First-principles data

[DFT-HSE06] Ca3TaO4 in #13: formation enthalpy = -2.45 eV/atom
[DFT-PBEsol] La5AgS8 in #216: formation enthalpy = -1.84 eV/atom
[r²SCAN+D3(BJ)] CdGeSeTe in #156: formation enthalpy = -0.17 eV/atom
[r²SCAN+SOC] ordered Hf0.5Zr0.5Cu in #99: D(E) averaged from about 0.2 eV below to about 0.2 eV above EF = 0.550 states/eV per atom, avg. Fermi velocity vF = 4.813 10⁵ m/s
[DFT-r2SCAN] YCuNiGe2 in I-4m2: formation enthalpy = -0.64 eV/atom
[BEEF-vdW] PbZn3Se2Te2 in Pm: electron band mass = 0.18 m_0
[MACE-MPA-0+D3(BJ) (machine-learned potential)] YScAl2N4 in #12, biaxial ε∥ = +2.4%, (010) plane: total energy per atom referenced to zero strain = 15.94 meV per atom, mean in-plane stress (negative in compression) = 9.524 GPa
[DFT-PBEsol] LiLa2AuO2Te2 in #115 (remark: doubtful): low-frequency dielectric constant = 20.7
[OFR2] YPd in #63, -2.4% axial strain in the [010] direction: D(E) averaged from about 0.2 eV below to about 0.2 eV above EF = 0.656 states/eV per atom, avg. Fermi velocity vF = 4.796 10⁵ m/s, total energy per atom referenced to zero strain = 3.599 meV per atom, axial stress under uniaxial loading (tensile positive) = -2.388 GPa
[SevenNet-0 (machine-learned potential)] CaIn2O4 in Fd-3m, -3.6% biaxial strain in the (001) plane: lowest optical-branch frequency at the BZ center (negative for an imaginary mode) = 75.68 1/cm
[DFT-r2SCAN] SnTaNbSO5 in #8: atomic volume = 16.7 Å³/atom
[DFT-HSE06] CdZn3Se3Te in Pmm2: atomic volume = 26.0 Å³/atom
[r²SCAN+SOC] W3VSi2C6 in #156: atomic volume = 11.7 Å³/atom
[PET-OMAD-S (machine-learned potential)] TiAl3N4 in #221: G_VRH = 224.0 GPa, VRH Young's modulus = 521.0 GPa, frequency of the highest optical mode at Γ in the computed cell = 694.4 1/cm, enthalpy of mixing ΔH_mix from the Fm-3m end members AlN and TiN = 141.4 meV per atom, Voigt-Reuss-Hill Poisson ratio ν_VRH = 0.163, longitudinal acoustic velocity (polycrystalline average) = 11.17 km s⁻¹
[DFT-r2SCAN] Ba4PtP in P2/m: formation enthalpy = -0.85 eV/atom
[DFT-r2SCAN] HgMg3STe3 in #38: density = 4.552 g/cm3, average nearest-neighbor distance = 2.638 Å, unit-cell parameter a = 4.493 Å, lattice parameter b = 8.950 Å, length of lattice vector c = 12.49 Å, mean bond length between the Mg site and its 4 nearest neighbours = 2.724 Å
[PET-OMat-S (machine-learned potential)] Ga3AsSb2 in #36: formation enthalpy = -0.19 eV/atom
[DFT-PBEsol] Cs2AgRhF6 in Fm-3m: lowest optical-branch frequency at the BZ center (negative for an imaginary mode) = 67.12 1/cm, double refraction (ne − no) = 0.000
[DFT-r2SCAN] L10 MnPd, -1.5% axial strain in the [110] direction: unit-cell parameter a = 3.163 Å, length of lattice vector c = 2.982 Å, density = 8.981 g/cm3, average nearest-neighbor distance = 2.675 Å, smallest first-neighbour distance of manganese = 2.675 Å, longest Mn–neighbour distance in the first coordination sphere = 3.163 Å; vs measured: unstrained MnPd (P4/mmm): a = 2.877, c = 3.585 Å (diffraction)
[r²SCAN+rVV10] Si2CN4 in #41, +2.4% axial strain in the [100] direction: atomic volume = 13.3 Å³/atom
[HISS] V3MoS5Se3 in #156, cell parameters taken from W3MoS5Se3: largest atomic spin magnetic moment = 1.286 μ_B
[DFT-PBEsol] Ta2Se3 in P21/m, +1.2% biaxial strain in the (100) plane: atomic volume = 19.7 Å³/atom
[DFT-PBEsol] MoZn2Al in P4/mmm: formation enthalpy = -0.09 eV/atom
[CAM-B3LYP] RbScO2 in #194 (remark: without LO-TO splitting): highest phonon wavenumber at q = 0 (without LO–TO splitting) = 624 1/cm